DFT results

formula & space group & system & observed & functional & remark & result \\
\hline
barium actinium oxide (BaAc$_2$O$_4$) & R-3m & - & - & r2SCAN+rVV10 & - & magnetization M 0.00 μB per atom \\
SnTeO$_4$F$_2$ & P-42$_1$m & (001) face, against: GaN & - & band alignment (HSE06, as a correction to r2SCAN+rVV10) & - & HSE06 CBO vs. GaN -3.92 eV; hole barrier height Φ$_h$ from GaN (HSE06) 4.05 eV; minimum band offset relative to GaN (HSE06) -3.92 eV \\
NaMgPt6Ag2B2 & P6/mmm & - & - & DFT (r2SCAN) & - & magnetization M 0.00 μB per atom \\
Sn7Ge15IrSbO48 & P1 & - & - & r2SCANh & - & calculated VBM–CBM gap 1.76 eV \\
burnt lime & - & - & density = 3.35 g/cm³ (halite, calculated from molar volume), cohesive energy = 5.505 eV per atom & r2SCAN+rVV10 & - & ρ 3.41 g/cc; decomposition energy ΔE$_d$ (compound minus competing phases) -976 meV atom⁻¹; cohesive energy 5.81 eV atom⁻¹ \\
nickel bismuth telluride (Ni$_2$BiTe) & P-6m2 & - & - & DFT (r2SCAN) & - & ρ 10.07 g/cc; decomposition energy ΔE$_d$ (compound minus competing phases) 34 meV atom⁻¹; cohesive energy 3.55 eV atom⁻¹; total density of states (TDOS) at E$_F$ 0.63 per eV per atom \\
actinium sesquioxide & P-3m1 & (01-12) face & - & DFT (r2SCAN) & - & γ$_{surf}$ 0.82 J m⁻² \\
mercury indium tin phosphide (HgIn$_2$SnP$_4$) & I-42m & - & - & hybrid DFT (HSE06) & - & calculated minimum direct band gap 0.90 eV \\
boron nitride & P6$_3$mc & - & - & DFT (r2SCAN) & no self-trapped carrier was found & hole self-trapping energy 0.00 eV \\
hafnium niobium aluminum silicide (Hf$_2$Nb$_3$Al$_2$Si$_2$) & Pnma & (101) face & - & DFT (r2SCAN) & - & non-dissociative CH$_4$ adsorption energy with the r2SCAN functional -0.33 eV \\
La2ScZrNi4 & Pmm2 & - & - & DFT (r2SCAN) & - & volume per atom 19.7 Å^3/atom \\
CuBTe2 & Pna21 & - & - & r2SCAN+rVV10 & - & volume per atom 21.4 Å^3/atom \\
AlTiTe$_3$Cl & P-3m1 & - & - & r2SCAN+D4 & - & ΔH$_f$ -0.94 eV atom⁻¹ \\
β-indium(II) selenide & - & - & band gap = 1.34 eV (single crystal, 17 K, optical absorption edge), band gap = 1.34 eV (as the energy of the lowest free exciton, at 17 K, by optical absorption, on a single crystal) & hybrid DFT (HSE06) & - & calculated minimum direct band gap 1.08 eV; calculated E$_g$^SOC 1.05 eV \\
Li$_4$Ba$_2$SrBi$_4$ intermetallic & Immm & (011) face & - & r2SCAN+rVV10 & - & γ$_{surf}$ 0.65 J m⁻² \\
RuSiAsP & Pnma & - & - & DFT (r2SCAN) & - & ΔH$_f$ -0.43 eV atom⁻¹ \\
Ni6B5 & Cmcm & - & - & DFT (r2SCAN) & - & shear modulus 97 GPa; elastic modulus 259 GPa \\
Ag3Sn & Amm2 & (100) surface, slab: large & - & the study of adsorption in BEEF-vdW (on RPBE's structures) & - & BEEF-vdW ensemble spread of the S* binding energy 0.15 eV \\
Ca7In2O10 & P-1 & - & - & DFT (r2SCAN) & - & K$_0$ 115 GPa \\
Bi12Te17 & C2/m & - & - & r2SCAN+rVV10 & - & ρ 6.19 g/cc; decomposition energy ΔE$_d$ (compound minus competing phases) 72 meV atom⁻¹; cohesive energy 2.72 eV atom⁻¹ \\
sodium bismuth disulfide & Fd-3m & - & NaBiS2 (alloy, Fm-3m): band gap = 1.4 eV (nanostructure, optical absorption) & HSE06 with spin-orbit coupling & - & calculated VBM–CBM gap 1.70 eV \\
V3O7 & C2/m & (001) surface, slab: large & - & DFT (r2SCAN) & - & CO adsorption energy using the regularized-restored SCAN (r²SCAN) functional -0.12 eV \\
Sr3GaN3 & P21/c & (001) surface & - & r2SCAN+rVV10 & - & γ$_{surf}$ 1.04 J m⁻² \\
LiPtPb intermetallic & F-43m & - & - & r2SCAN+rVV10 & - & ρ 10.90 g/cc; decomposition energy ΔE$_d$ (compound minus competing phases) 77 meV atom⁻¹; cohesive energy 3.96 eV atom⁻¹; total density of states (TDOS) at E$_F$ 0.45 per eV per atom \\
Sc$_5$AsS$_4$ & Immm & - & - & r2SCAN+rVV10 & - & ρ 3.93 g/cc; decomposition energy ΔE$_d$ (compound minus competing phases) 12 meV atom⁻¹; cohesive energy 5.69 eV atom⁻¹; total density of states (TDOS) at E$_F$ 0.47 per eV per atom \\
LiHfPtGa intermetallic & F-43m & - & - & r2SCAN+rVV10 & - & magnetization M 0.00 μB per atom \\
Ba$_{16}$Ag$_{15}$Sb$_{15}$PH & Amm2 & - & - & HSEsol & - & ρ 6.47 g/cc; decomposition energy ΔE$_d$ (compound minus competing phases) 11 meV atom⁻¹ \\
zinc orthosilicate phase IV & - & H$_{i}$ & - & r2SCAN, against HSE06's band edges & - & donor depth below E$_c$ 0.55 eV; depth of the defect's deepest level from the nearer band edge 0.55 eV; acceptor charge transition level referenced to the VBM 4.10 eV; ΔE$_{form}$(H_i, q = +1, E$_F$ = E$_{VBM}$) for a H$_2$ gas reservoir -2.19 eV \\
Nb2Ni5Si3P3S2 & P3m1 & - & - & DFT (r2SCAN) & - & volume per atom 14.4 Å^3/atom \\
InRh(BO$_3$)$_2$ & R-3 & (10-14) face, on: cation & - & DFT (r2SCAN) & - & energy of adsorption of CO at a metal or metalloid ion site -2.19 eV; energy of adsorption of H$_2$O at a metal or metalloid ion site -1.68 eV; cation-site adsorption energy of CO relative to that of H$_2$O -0.50 eV \\
Ca6Ni2Zn3As6 & P-62m & - & - & r2SCAN+rVV10 & - & ρ 4.61 g/cc; decomposition energy ΔE$_d$ (compound minus competing phases) 131 meV atom⁻¹; cohesive energy 3.64 eV atom⁻¹; total density of states (TDOS) at E$_F$ 0.34 per eV per atom \\
magnesium scandium sulfide (Mg$_2$Sc$_3$S$_5$) & I4/mmm & - & - & r2SCAN+rVV10 & - & shear modulus 58 GPa; elastic modulus 145 GPa \\